Calculated properties

Formula	Space group	Case	measured	Method	Volume [Å3/atom]
TbN	Fm-3m	+1.6% uniaxial strain along [111]	unstrained TbN (Fm-3m): volume 15.01 Å³/atom (diffraction)	PET-OMat-S (machine-learned potential)	15
PdFe3Li3O8	No. 166	-	-	MACE-MPA-0 (machine-learned potential)	11
LiBiO3	R-3c	-	-	DFT (PBE)	12
NbSi7C8	No. 156	-	-	DFT (PBE)	11
Ga3AsSb2	No. 119	-	-	DFT (PBE)	28
GaLuO3	No. 194	-2.4% biaxial strain in the (11-20) plane	-	DFT (PBE)	12
pyrochlore Ta2Cd2O7	-	+1% uniaxial strain along [110]	unstrained Ta2Cd2O7 (Fd-3m): volume 12.71 Å³/atom (diffraction)	DFT (PBEsol)	13
L12 Ag3Mg	No. 221	-	volume 17.34 Å³/atom (diffraction)	DFT (PBEsol)	17
SbScSeTe2	No. 160	-	-	PBE+D3(BJ)	28
CsCl-type RuSi	Pm-3m	-	-	DFT (PBE)	13
TaTi2HfSi8	No. 6	at 8 GPa	-	r2SCAN meta-GGA	14
SnPbLa6	No. 123	-	-	r2SCAN meta-GGA	32
palmierite-type Nb2Ba3O8	-	+3% uniaxial strain along [1-100]	unstrained Nb2Ba3O8 (R-3m): volume 17.29 Å³/atom (diffraction)	MACE-MPA-0 (machine-learned potential)	19
β-Ge3N4	No. 176	-	-	DFT (PBE)	13
TlGaBi2	P4/mmm	-	-	PET-OMAD-S (machine-learned potential)	28
tetragonal TiBaO3	No. 99	-	volume 12.81 Å³/atom (298 K, diffraction)	DFT (PBEsol)	13
cubic LaAlO3	No. 221	+3% uniaxial strain along [110]	unstrained LaAlO3 (Pm-3m): volume 11.11 Å³/atom (diffraction)	DFT (PBEsol)	11
Ga5AlN6	Cm	+3% biaxial strain in the (001) plane	-	GFN1-xTB (tight binding)	13
Na6SbAsO8	P23	-	-	r2SCAN meta-GGA	14
AlCsH4	No. 36	-	-	DFT (PBE)	17
RuZrSr2O6	No. 87	-3% biaxial strain in the (001) plane	-	r2SCAN meta-GGA	13
ordered BiSbS1.5Se1.5	No. 160	+1.5% uniaxial strain along [1-100]	-	PET-OMat-S+D3(BJ) (machine-learned potential)	26
SnTi2BaO6	No. 123	-	-	MACE-MPA-0 (machine-learned potential)	13
InP	I4/mcm	-	InP (F-43m): volume 25.41 Å³/atom (diffraction)	r2SCAN meta-GGA	21